First-principles data

Si [C2/m], +3.6% uniaxial strain along [100], other dimensions held / GGA-PBE / calculated band gap 0.41 eV; vs experiment: unstrained Si (phase not stated): band gap = 1.1 eV (indirect, bulk)
MgSiN2 [R-3m] / PET-OMat-S+D3(BJ) (machine-learned potential) / relative total energy (Pna21 phase taken as zero) 208.8 meV/atom
MgZnHf2O6 [R3] / GGA-PBE / calculated direct gap Eg,dir 4.062 eV
cubic perovskite CaZrO3, started as Cmmm / GGA-PBE / volumetric mass density 4.202 g/cc / average nearest-neighbor distance 2.240 Å / cell parameter a 4.138 Å / shortest interatomic distance involving Zr 2.069 Å; vs experiment: a = 4.02 Å (diffraction); CaZrO3 (perovskite type, Pnma): density = 4.621 g/cm³ (X-ray cell volume)
cubic LaAlO3 / WC (remark: doubtful: it includes the strain energy of another functional's geometry) / relative total energy (R-3c phase taken as zero) 4.41 meV/atom
PtCoGe [F-43m] / PET-OMat-S (machine-learned potential) / average volume per atom 15.2 Å3/atom
Pt3Pb2TeS [R3m], -0.75% biaxial strain in the (0001) plane / GGA-PBE / average volume per atom 23.7 Å3/atom
TiNbRu4Al2 [R-3m], +1% biaxial strain in the (0001) plane / GGA-PBE / N(E) within ~0.2 eV of EF 0.569 states/eV per atom / strain-induced change in total energy 3.331 meV/atom / average of the two in-plane principal stresses (tension taken as positive) 3.612 GPa
SnGeSi2O8 [Cmm2] / HSE06@PBE / calculated direct gap Eg,dir 3.979 eV
β-tridymite SiO2 / HSE / calculated band gap 7.15 eV; vs experiment: SiO2 (amorphous, fused silica): band gap = 9.0 eV (298 K)
WZ InP / HSE06+D3(BJ) / calculated direct gap Eg,dir 1.318 eV; vs experiment: InP (P63mc): band gap = 1.42 eV (nanostructure, 300 K, photoluminescence)
Ba2SrTi3O9 [P4mm], +3% biaxial strain in the (100) plane, other dimensions held / GGA-PBEsol / average nearest-neighbor distance 2.080 Å / shortest Ba–neighbor distance in the first coordination shell 2.803 Å / maximum first-shell Ba–neighbour separation r_max 3.035 Å
CdZrN2 [R-3m] / PW91 / average volume per atom 13.0 Å3/atom
In2GaP3 [P3m1] / HSE06@PBE / calculated band gap 1.29 eV
RuNiGeSi [Pm] / GGA-PBE / enthalpy of formation -0.34 eV per atom
LaYGa2O6 [P4/mmm] / MACE-MPA-0 (machine-learned potential) / average volume per atom 11.7 Å3/atom
cubic GaN / DFT-LDA / Voigt–Reuss–Hill shear modulus 111.9 GPa / Young's modulus (Voigt–Reuss–Hill average) 283.4 GPa / energy difference ΔE with respect to the wurtzite phase 5.55 meV/atom / νH 0.266 / HV (empirical estimate) 16.90 GPa; vs experiment: Knoop hardness = 1830 kgf/mm² (zincblende); GaN (F-43m): Young's modulus = 293 GPa (film, Berkovich nanoindentation); GaN (P63mc): shear modulus = 118 GPa, Poisson's ratio = 0.23 (biaxial strain, survey of literature data, x-ray lattice strain)
ordered Hg0.8Zn0.2Te [I-4m2], +2.25% biaxial strain in the (110) plane, other dimensions held / Stillinger-Weber (force field) / strain-induced change in total energy 9.522 meV/atom / average of the two in-plane principal stresses (tension taken as positive) 2.014 GPa
Mg5Zn2O7 [R-3m], +3% uniaxial strain along [11-20] / rigid-ion Morse (force field) / average volume per atom 9.5 Å3/atom
CsWN2F [P4/mmm] / r²SCAN / enthalpy of formation -0.73 eV per atom
VCr2AlO6 [R3], +1% biaxial strain in the (0001) plane / HSEsol (remark: not the ground state) / magnetic moment per atom 0.80 μB/atom
hexagonal-diamond Ge [P63/mmc], +3.6% shear strain between [11-20] and [0001] / r²SCAN / strain-induced change in total energy 4.315 meV/atom / stress in shear 1.575 GPa
Ta2TiC3 [P-3m1], -2.25% biaxial strain in the (11-20) plane / r²SCAN / strain-induced change in total energy 24.35 meV/atom / average of the two in-plane principal stresses (tension taken as positive) -16.34 GPa
Zr3Nb2O10 [C2/m] / GGA-PBEsol / shortest O–neighbor distance in the first coordination shell 2.121 Å / maximum first-shell O–neighbour separation r_max 2.543 Å